DFT results

formula	symmetry	system	method	remark	result	measured
monoclinic Ge1 Sn3	C2/m	-	DFT-PBEsol	-	energy of formation 0.06 eV per atom	-
NaAgGa2Te4	I-4	-2.25% biaxial strain in the (001) plane	HSEsol	-	calculated smallest direct gap 1.712 eV; energy relative to the unstrained cell 3.448 meV/atom; mean in-plane stress, positive in tension -0.805 GPa	-
rhombohedral Ba2 La1 O6 Ta1	R-3	+2.4% uniaxial strain along [1-100]	ωB97X	doubtful: the cells may differ in a second way, such as a distortion that only some of them made, so their differences needn't come from the stated change	calculated band gap 10.16 eV	-
tetragonal Bi1 Cu1 O1 Te1	P4/nmm	-	DFT-r2SCAN	-	density 8.826 g/cm³; mean distance to the nearest neighbour 2.501 Å; lattice constant a 4.030 Å; lattice constant c 9.641 Å; mean distance from the Bi site to its 4 nearest neighbours 2.355 Å	a = 4.038, c = 9.518 Å (tetragonal layered, XRD refinement)
hexagonal Al2 Ga1 N3	P63mc	+0.5% biaxial strain in the (0001) plane	DFT-r2SCAN	-	strain normal to the (0001) plane -0.254 %	-
Ir2B	Pnnm	-	DFT-HSE06	-	density of states within about 0.2 eV of the Fermi level 0.291 states/eV per atom	-
tetragonal Pb3 Se4 Zn1	I-42m	-	HISS	-	volume 34.7 Å³ per atom	-
rhombohedral O6 Pb1 Sc2 Sn1	R3	-	DFT-PBEsol	-	energy of formation -2.49 eV per atom	-
rhombohedral Cs1 Sb1 Zn1	R3m	-	DFT (LDA)	doubtful: it includes the strain energy of another functional's geometry	energy of formation -0.31 eV per atom	-
cubic Ga1 Pb1 Sc3	Pm-3m	-	PET-OMAD-S (machine-learned potential)	-	shear modulus (Hill average) 39.97 GPa; Young's modulus (Hill average) 96.75 GPa; elastic constant C11 158.2 GPa; elastic constant C12 4.40 GPa; elastic constant C44 24.96 GPa; Poisson's ratio (Hill average) 0.210	-
monoclinic As1 Te2	C2/m	-	DFT-PBEsol	-	volume 27.2 Å³ per atom	-
YTaB4	P6/mmm	-	DFT-r2SCAN	-	resistivity times mean free path, ρλ (along c) 27.74 10⁻¹⁶ Ω m²	-
trigonal Br6 Rb1 Sc1 Zn1	P312	-	DFT-r2SCAN	without LO-TO splitting	top optical phonon 262 cm⁻¹	-
orthorhombic Co1 W2	Fmmm	-	DFT-PBEsol	-	volume 13.8 Å³ per atom	-
Pd2Si	Fm-3m	-	DFT-PBEsol	without LO-TO splitting	top optical phonon 325 cm⁻¹	-
triclinic Cd5 Hg1 S4 Te2	P1	-	PET-MAD-S 1.6 (machine-learned potential)	-	shear modulus (Hill average) 14.23 GPa; Young's modulus (Hill average) 39.01 GPa; Poisson's ratio (Hill average) 0.370; longitudinal speed of sound in a polycrystal 3.519 km/s; transverse speed of sound in a polycrystal 1.598 km/s; elastic Debye temperature 175.7 K	-
Ti4Ni4In2SbAs	I-4	-	r2SCAN+rVV10	-	hole mass (harmonic mean over directions) 0.887 m_e	-
tetragonal Ca1 Mn1 Pt1 Si2	I-4m2	-	DFT-HSE06	without LO-TO splitting	top optical phonon 372 cm⁻¹	-
beta-HgS	F-43m	-	DFT-PBEsol	-	volume 25.4 Å³ per atom	volume 25.05 Å³/atom (diffraction)
rhombohedral F6 Fe1 Sn1	R-3	-	r2SCAN+rVV10	-	largest spin moment on one atom 3.622 μB	-
RhNi2Co3	P4/mmm	-	OFR2	-	calculated band gap 0.00 eV	-
monoclinic Ge1 Pt3 Si2	Cm	-	PET-OMat-S (machine-learned potential)	-	energy of formation -0.40 eV per atom	-
orthorhombic Ge6 Ta1 Ti2	C222	-	r2SCAN+SOC	-	energy of formation -0.34 eV per atom	-
orthorhombic As1 Ca2 Cl1 Mg2 Se2	Imm2	-	DFT-PBEsol	without LO-TO splitting	top optical phonon 274 cm⁻¹	-